{"formula": "hexagonal Mo3 S8 Ti1", "sg": "P6̄m2, No. 187", "xc": "GFN1-xTB (tight binding)", "remark": "doubtful: it relaxed to a cell whose proportions differ from the given one's by over 8%", "volume [Å³/atom]": 18}
{"formula": "cubic Cu1 Sc1", "sg": "Pm3̄m, No. 221", "case": "using the ScAg cell parameters", "xc": "PBE", "mean distance to the nearest neighbour [Å]": 2.976, "mean distance from the Cu site to its 8 nearest neighbours [Å]": 2.976}
{"formula": "WC-type tantalum monoarsenide", "case": "under biaxial strain of +3% in the (0001) plane", "xc": "LDA", "remark": "without LO-TO splitting", "highest zone-center phonon [cm-1]": 248, "expt.": "unstrained TaAs (non-centrosymmetric body-centred tetragonal, I41md): highest zone-centre phonon 260.9 cm⁻¹ (single crystal, 300 K, polarized Raman scattering)"}
{"formula": "CoAgCu3", "sg": "Imm2", "case": "-1% uniaxial strain along [010]", "xc": "MACE-MPA-0 (machine-learned potential)", "volume [Å³/atom]": 13}
{"formula": "orthorhombic Na₂GeO₃ (sodium metagermanate)", "sg": "Cmc2₁, No. 36", "case": "at 20 GPa", "xc": "r2SCAN", "volume [Å³/atom]": 10, "expt.": "Na2GeO3 (Cmc21) at ambient pressure: volume 13.78 Å³/atom (diffraction)"}
{"formula": "tetragonal Cu1 Pt1 Ti2", "sg": "P4/mmm, No. 123", "xc": "SevenNet-l3i5 (machine-learned potential)", "formation energy [eV/atom]": -0.5}
{"formula": "Sn3Ge7C2", "sg": "Cm", "xc": "optB86b-vdW", "theoretical band gap [eV]": 0.0}
{"formula": "Hf1 S1 Te1", "case": "2D sheet, ε_biax = +1.2% in plane", "xc": "LDA+SOC", "work function [eV]": 4.9}
{"formula": "VMo4Si10", "sg": "I4/mmm", "case": "+1.6% uniaxial strain along [001]", "xc": "vdW-DF-cx", "theoretical band gap [eV]": 0.0}
{"formula": "Nb1 S1 Se1", "case": "2D sheet", "xc": "LDA", "lattice constant a [Å]": 3.336, "mean distance to the nearest neighbour [Å]": 2.481, "height between the outermost atoms [Å]": 3.199}
{"formula": "tetragonal Ga1 In3 Te4", "sg": "I422, No. 97", "case": "under biaxial strain of -3% in the (110) plane", "xc": "PBEsol", "energy relative to the unstrained cell [meV/atom]": 13.13, "mean in-plane stress, positive in tension [GPa]": -2.536}
{"formula": "rhombohedral Cu1 Nb1 O3", "sg": "R3c, No. 161", "xc": "r2SCAN", "density [g/cm³]": 6.118, "mean distance to the nearest neighbour [Å]": 1.941, "lattice constant a [Å]": 5.197, "lattice constant c [Å]": 14.24, "shortest distance from Cu to another atom [Å]": 1.979}
{"formula": "orthorhombic H4 Pb1", "sg": "Cmcm, No. 63", "xc": "TPSS", "remark": "doubtful: it includes the strain energy of another functional's geometry", "formation energy [eV/atom]": 0.2}
{"formula": "tetragonal Co1 Fe1 Ni1", "sg": "I4mm, No. 107", "xc": "MACE-MPA-0 (machine-learned potential)", "volume [Å³/atom]": 11}
{"formula": "trigonal Al1 B1 Ga1 N3", "sg": "P3m1, No. 156", "case": "at 7.5 GPa", "xc": "mBJ", "remark": "doubtful", "hole mass (harmonic mean over directions) [m_e]": 0.674}
{"formula": "rhombohedral Cs1 Sr4", "sg": "R3̄m, No. 166", "xc": "rev-vdW-DF2", "lowest optical phonon at the zone centre (negative if imaginary) [cm⁻¹]": 17.72}